rock-salt CaO (Fm-3m), +5.4% shear strain between [110] and [001]; r²SCAN (remark: without LO-TO splitting); highest zone-center phonon 285 cm-1 [lab value: unstrained CaO (Fm-3m): highest zone-centre phonon = 295 cm⁻¹ (infrared dielectric response)]
TaAu₄ (No. 87); PET-OMat-S (machine-learned potential); lowest optical phonon at the zone centre (negative if imaginary) 65.44 cm⁻¹
TaPtGe (P21/m); vdW-DF-cx; formation energy -0.36 eV/atom
Si₄GeSn₃ (No. 25); HSE06 (remark: without LO-TO splitting); highest zone-center phonon 442 cm-1
HfSn2S6 (R-3); vdW-DF3-opt2; hole mass (harmonic mean over directions) 0.516 m_e
GaAl3B2P6 (P3m1); r²SCAN; lowest optical phonon at the zone centre (negative if imaginary) 65.87 cm⁻¹; mean lattice thermal conductivity at 300 K 22.85 W/(m K); lattice thermal conductivity across the c axis at 300 K 26.61 W/(m K); mean lattice thermal conductivity at 300 K with a single isotope of each element 23.16 W/(m K)
MgMnPd₄Au₂N₂ (No. 139); AM05 (remark: not the ground state); magnetic moment 0.35 μB/atom
InNbO₄ (No. 13), P = 2 GPa; r2SCAN+D3(BJ); calculated smallest direct gap 3.939 eV
Ga₃Al₂As₅ (No. 119), constrained to the Ga₃Al₂P₅ lattice; DSH; calculated band gap 1.93 eV [lab value: Al0.40Ga0.60As (alloy, F-43m): band gap = 1.92 eV (film, 296 K, band-edge photoluminescence peak energy, composition by AES)]
CaCd₂ZnTe₄ (No. 160); PET-MAD-S 1.6 (machine-learned potential); volume 35.5 Å³/atom
PbMg₂ZnSeTe₃ (No. 38); PET-MAD-S 1.6 (machine-learned potential); shear modulus (Hill average) 21.53 GPa; Young's modulus (Hill average) 55.23 GPa; Poisson's ratio (Hill average) 0.283; longitudinal speed of sound in a polycrystal 3.434 km/s; transverse speed of sound in a polycrystal 1.890 km/s; elastic Debye temperature 209.2 K
WSi (No. 198); HSE12s; volume 14.2 Å³/atom
PdPtBr₆ (No. 148); SOGGA; elastic constant C44 9.05 GPa; Poisson's ratio (Hill average) 0.369; longitudinal speed of sound in a polycrystal 2.890 km/s; transverse speed of sound in a polycrystal 1.317 km/s; elastic Debye temperature 153.5 K
BaPb₃S₄ (No. 65), ε_[010] = +1.6%, uniaxial; r²SCAN; lowest optical phonon at the zone centre (negative if imaginary) -91.63 cm⁻¹
Mg₃HgO₄ (No. 215); LDA; calculated smallest direct gap 1.417 eV
In2TaNbO8 (P2); MACE-MPA-0 (machine-learned potential); elastic Debye temperature 432.4 K
Sc₂Te₃ (No. 15); PBEsol; volume 28.6 Å³/atom [lab value: Sc2Te3 (Fddd): volume = 29.41 Å³/atom (298 K, diffraction)]
AgSn₂ (No. 140); PBEsol; density of states within about 0.4 eV of the Fermi level 0.403 states/eV per atom
Ba₅SeS₃Te (No. 8); r2SCAN+D4 (remark: doubtful); electron effective mass 0.43 m_e
TiNiIrAl (No. 216), P = 8 GPa; HSE06; volume 13.0 Å³/atom
ZrSi₂N₄ (No. 160); PBEsol; formation energy -1.06 eV/atom
Au₂TiF₆ (No. 162); HSE06 (remark: doubtful: it relaxed to a cell whose proportions differ from the given one's by over 8%; without LO-TO splitting); highest zone-center phonon 611 cm-1
Sc₂O₂Te (No. 164); LDA; calculated band gap 0.00 eV
NiAs-type ScTe (P63/mmc), +2% uniaxial strain along [1-100], other dimensions held; PET-MAD-S 1.6 (machine-learned potential) (remark: without LO-TO splitting); highest zone-center phonon 199 cm-1
YPb2NbO6 (C2/m); r2SCAN+rVV10; electron effective mass 0.34 m_e
kesterite Cu₂ZnGeS₄ (No. 82), (100)-plane biaxial strain: +3%, cell clamped out of plane; r²SCAN; energy relative to the unstrained cell 17.65 meV/atom; mean in-plane stress, positive in tension 4.744 GPa
Cd2HgS2Se (Imm2); PBEsol (remark: doubtful: the gap is so narrow that the bands may be inverted); hole mass (harmonic mean over directions) 0.085 m_e
SrMgNI (No. 164); PBEsol (remark: doubtful); static dielectric constant 19.5
AlNbO₄ (No. 65); r2SCAN+D3(BJ); calculated band gap 1.89 eV
MgCdS₂ (No. 141); r²SCAN; calculated band gap 1.39 eV
Li₂CdIn (No. 216), constrained to the Li₂IrIn lattice; WC; density of states within about 0.2 eV of the Fermi level 0.216 states/eV per atom; mean Fermi velocity 11.97 10⁵ m/s
Ba₂Cu₂SSe₂ (No. 12); MS2; calculated band gap 1.09 eV